Calculated properties

r²SCAN gives CaEu3N2H2 in Cm, No. 8 a net spin moment of 2.62 μ_B/atom.

r²SCAN predicts that Zr3Cu4Sn4 in I-42m has a density of states at the Fermi energy including spin-orbit interaction of 0.03 per eV per atom.

r²SCAN+rVV10 predicts that CsRb2Ge2I7 in C2/m, No. 12 has a number of 5p electrons per cesium atom in filled states of 6.0, a band center ε_5p − E_VBM of occupied Cs states of -8.45 eV, a number of 4p electrons per rubidium atom in filled states of 6.0, a band center ε_4p − E_VBM of occupied Rb states of -11.23 eV, a number of 4s electrons per germanium atom in filled states of 1.9 and a band center ε_4s − E_VBM of occupied Ge states of -7.17 eV.

r²SCAN predicts that Sc4CTe2S in P2/m has a NN Sc–C separation of 2.32 Å, a NN Sc–S separation of 2.60 Å and a NN Sc–Te separation of 2.86 Å.

r²SCAN+rVV10 gives K3Re2OBr10 in I422 a c-axis hole mass mh,c of 7.0 m₀.

r²SCAN+U gives magnesium manganese fluoride (MgMnF4) in C2/c, No. 15 an elastic constant C46 of -4.3 GPa.

Experimentally, NiZn (Pm-3m) has a volume of 12.30 Å³/atom (diffraction). r²SCAN predicts that beta-NiZn in Pm-3m, No. 221 has an atomic volume of 11.6 Å³/atom.

r²SCAN predicts that the Zr-Ta-Rh compound Zr2TaRh in P4/mmm, No. 123 has an electronic DOS at the Fermi energy of 0.76 per eV per atom.

r²SCAN+rVV10 gives Tl2Au2P2Se6 in C2/m, No. 12 an energy spacing of the two uppermost valence bands of 0.22 eV.

r²SCAN gives Nd(IO3)3 (neodymium iodate) in P21/c, No. 14 a hole effective mass at 17° from [10−1] of 3.4 m₀, a hole effective mass at 20° from [101] of 7.1 m₀ and a hole eff. mass (b direction) of 7.4 m₀.

r²SCAN+rVV10 predicts that rubidium americium selenide (RbAmSe2) in R-3m, No. 166 has a ratio of bulk modulus to shear modulus of 1.76, a longitudinal elastic wave velocity (vl) of 3.19 km/s, a sound velocity vT (shear mode) of 1.81 km/s, a Debye velocity of 2.01 km/s, a θD of 190 K and a κph,min of 0.38 W/m·K.

r²SCAN+rVV10 gives HfP2S8 in C2/m, No. 12 a valence-band density-of-states effective mass of 2.1 m₀, a NV (300 K) of 7.6e+19 cm^-3 and an energy spacing of the two uppermost valence bands of 0.39 eV.